Computed values

Calculations on V4W2MnFe in Pmm2, #25 with GGA-PBEsol yield an average volume per atom of 12.9 Å³/atom.
With vdW-DF3-opt1, we obtain for SiGe in P21, #4 (2/2 superlattice) an average volume per atom of 19.4 Å³/atom.
Calculations on C11b Cr2Al in I4/mmm with r²SCAN yield an average volume per atom of 12.4 Å³/atom.
Experimentally, VAu2 (Cmcm) has a volume of 15.93 Å³/atom (diffraction). Calculations on VAu2 in C2/m, #12 with GGA-PBEsol yield an average volume per atom of 15.7 Å³/atom.
With r²SCAN, we obtain for Sc4IrNi2Zn in R-3m, #166 an average volume per atom of 16.7 Å³/atom.
Calculations on Zr2SiGe3 in Amm2 with HISS yield an average volume per atom of 17.4 Å³/atom.
With GGA-PBEsol, we obtain for Hf2IrPdSi2 in Pmc21, #26 (1/1 superlattice) an average volume per atom of 15.6 Å³/atom.
Experimentally, InCl (P213) has a volume of 29.56 Å³/atom (diffraction). With PET-OMat-S (machine-learned potential), we obtain for indium(I) chloride (InCl) in Fm-3m, #225 an average volume per atom of 33.8 Å³/atom.